Simulation summary

With DFT (r2SCAN), we obtain for the (100) surface of Fe8Al2Si (space group C2/m) (5.0 Å film) a net moment of 1.92 μB/atom.
Calculations on CdS (space group #136) with DFT-PBEsol yield a volume of 26.0 Å³/atom. Experimentally, CdS (F-43m) has a volume of 24.81 Å³/atom (diffraction).
Calculations on the (110) surface of Ba5Ag (space group #123) (11.7 Å thick film) with DFT (r2SCAN) yield a density of states within about 0.2 eV of the Fermi level of 1.368 states/eV per atom.
Calculations on a neutral Au monovacancy (4-fold site) in Ba2PdAu3Zn4 (space group #115) (30-atom supercell, referenced to the pure elements) with hybrid DFT (HSE06) (remark: doubtful: it includes the strain energy of another functional's geometry) yield a defect formation energy of 0.97 eV.
Calculations on a neutral P monovacancy in Rb2NaP (space group #194) (32-atom supercell, referenced to the pure elements) with r2SCAN+D4 yield a defect formation energy of 2.95 eV.
With r2SCAN+SOC, we obtain for Au6Cu5 (space group #71) (remark: doubtful: it includes the strain energy of another functional's geometry) an energy of formation of -0.03 eV/atom.
Calculations on Ag on the Pt site (site 2 of 3) in Pt3Si (space group #12) (substituted fraction x = 1/24) with PET-OMat-S (machine-learned potential) yield a substitution energy of 0.90 eV.
With DFT (LDA), we obtain for ScRh3B2 (space group #191) a density of states within about 0.4 eV of the Fermi level of 0.460 states/eV per atom.
Calculations on Ag3ScAl2O6 (space group C2/m) with r2SCAN+rVV10 (remark: doubtful) yield a hole mass (harmonic mean over directions) of 2.348 m_e.
Calculations on a neutral Au-on-Pt antisite (site 1 of 2) in Pt4AuZn10 (space group #12) (45-atom supercell, referenced to the pure elements) with hybrid DFT (HSE06) (remark: doubtful: it includes the strain energy of another functional's geometry) yield a defect formation energy of 0.91 eV.
With hybrid DFT (HSE06), we obtain for Cd on the Mg site in Mg2Sc2Ir4B (space group #139) (substituted fraction x = 1/8) a substitution energy of 0.96 eV.
Calculations on In on the Al site in TiAuAl (space group #107) (substituted fraction x = 1/9) with SCAN yield a density of states within about 0.4 eV of the Fermi level of 0.574 states/eV per atom.
With DFT (r2SCAN), we obtain for the (001) surface of Au12Ge (space group Im-3) (7.7 Å film) a work function of 4.97 eV.
Calculations on a neutral Cl monovacancy in TlCdCrCl6 (space group #149) (27-atom supercell) with DFT (r2SCAN) yield a net spin moment of the cell of 10 μB and a largest spin moment on one atom of 3.548 μB.
With DFT (LDA), we obtain for the (001) surface of SrMgAu (space group #62) (17.8 Å thick film) (remark: doubtful: it includes the strain energy of another functional's geometry) a surface energy of 1.02 J/m2.
With SOGGA, we obtain for Au on the Hg site (site 3 of 3) in ordered Hg0.375Zn0.625S0.75Se0.25 (space group #156) (substituted fraction x = 1/9) (remark: doubtful: it includes the strain energy of another functional's geometry) a substitution energy of 0.66 eV.
With hybrid DFT (HSE06), we obtain for pyrochlore Gd2Zr2O7 a theoretical widest gap near the Fermi level of 4.483 eV, a theoretical gap between filled and empty levels of 4.483 eV and a largest spin moment on one atom of 6.930 μB.
Calculations on the (100) surface of Co5Ag3 (space group #44) (3.9 Å thick film) with DFT-PBEsol yield a surface energy of 1.79 J/m2.
With r2SCAN+SOC, we obtain for Y8Ru (space group #189) a density of states within about 0.4 eV of the Fermi level of 1.214 states/eV per atom.
With DFT (LDA), we obtain for Pb on the In site (6-fold site) in In2BiSe4 (space group #74) (substituted fraction x = 1/8) (remark: doubtful: it includes the strain energy of another functional's geometry) a substitution energy of 0.07 eV.
Calculations on ZrMoSi (space group Pnma) with SCAN+rVV10 yield a density of states within about 0.4 eV of the Fermi level of 0.429 states/eV per atom.
With r2SCAN+SOC, we obtain for La2AgCu3Al4 (space group #115) a density of states within about 0.4 eV of the Fermi level of 0.586 states/eV per atom.
Calculations on Re on the Si site in CaF2-type CoSi2 (substituted fraction x = 1/16) with rev-vdW-DF2 (remark: doubtful: it includes the strain energy of another functional's geometry) yield a substitution energy of 0.57 eV.
Calculations on a neutral O vacancy (site 3 of 4) in BaLaNiBiO6 (space group Cm) (30-atom cell, from the pure elements) with DFT-PBEsol (remark: doubtful) yield a defect formation energy of 1.70 eV.
Calculations on Mg2PbS3 (space group #164) with DFT-PBEsol yield a lowest optical phonon at the zone centre (negative if imaginary) of 73.20 cm⁻¹, a mean electronic relative permittivity of 7.907 and a long-wavelength refractive index (mean over directions) of 2.812.
With rVV10, we obtain for a neutral Zr monovacancy in HfZrPtTe6 (space group #156) (36-atom supercell) a density of states within about 0.4 eV of the Fermi level of 0.404 states/eV per atom.
With hybrid DFT (HSE06), we obtain for FrRbK2BrCl3 (space group #6) a volume of 38.0 Å³/atom.
With DFT (r2SCAN), we obtain for a neutral I monovacancy (3-fold site) in Zn3PBrI2 (space group #6) (28-atom supercell) a net spin moment of the cell of 1 μB and a largest spin moment on one atom of 0.091 μB.
Calculations on neutral interstitial Br in Na2CdSnBr6 (space group #146) (30-atom supercell, referenced to the pure elements) with hybrid DFT (HSE06) yield a defect formation energy of 0.60 eV.
With hybrid DFT (HSE06), we obtain for Mo substituting for Ta in Ba2LaTaO6 (space group C2/m) (1 in 4) a theoretical widest gap near the Fermi level of 2.176 eV, a theoretical gap between filled and empty levels of 1.848 eV, a net spin moment of the cell of 1 μB and a largest spin moment on one atom of 0.586 μB.
Calculations on a neutral Ca-on-Ru antisite in CaLa2RuO6 (space group #14) (40-atom supercell, referenced to the pure elements) with BEEF-vdW (remark: doubtful: it includes the strain energy of another functional's geometry) yield a defect formation energy of -3.22 eV.
Calculations on the (100) surface of Cs2TlCl5 (space group #107) (15.4 Å thick film) with hybrid DFT (HSE06) yield a mean distance to the nearest neighbour of 2.790 Å, a distance between the film's outermost nuclei of 15.09 Å and a shortest distance between two atoms of 2.464 Å.